Calculated properties

Calculations on Mg₁₃BeSn₁₃SiP₂₈ in P1 with r2SCANh yield a mean atomic volume of 24.1 Å³/atom.
Calculations on RbFeAs₂O₇ in P2₁/c with r2SCAN+U yield a mean atomic volume of 15.1 Å³/atom.
With r²SCAN, we obtain for magnetoplumbite-type SrAl₁₂O₁₉ a mean atomic volume of 9.2 Å³/atom.
Calculations on TiCuAg₂ in P4/nmm with r²SCAN yield a mean atomic volume of 15.8 Å³/atom.
With r²SCAN, we obtain for Lu₃Al₅O₁₂ garnet a mean atomic volume of 10.6 Å³/atom.
With r2SCAN+rVV10, we obtain for Ba2Pt in R-3m a mean atomic volume of 44.4 Å³/atom.
Calculations on MoO₂ in I4₁/a with r²SCAN yield a mean atomic volume of 11.0 Å³/atom. Experimentally, MoO2 (P21/c) has a volume of 10.83 Å³/atom (diffraction).
With r²SCAN, we obtain for GeS₂ in I4̄2d a mean atomic volume of 48.2 Å³/atom. Experiment gives GeS2 (P21/c) a volume of 25.78 Å³/atom (diffraction).
With r²SCAN, we obtain for Cu₄AgAu₃ in I4/mmm a mean atomic volume of 14.5 Å³/atom.
With r2SCANh, we obtain for PdGe₁₁O₂₄ in P1 a mean atomic volume of 9.1 Å³/atom.
Calculations on CaSnS2 in R-3m with HSE06+D3 yield a mean atomic volume of 23.2 Å³/atom.
Calculations on BaLaH₃O in P4/nmm with r2SCAN+rVV10 yield a mean atomic volume of 17.9 Å³/atom.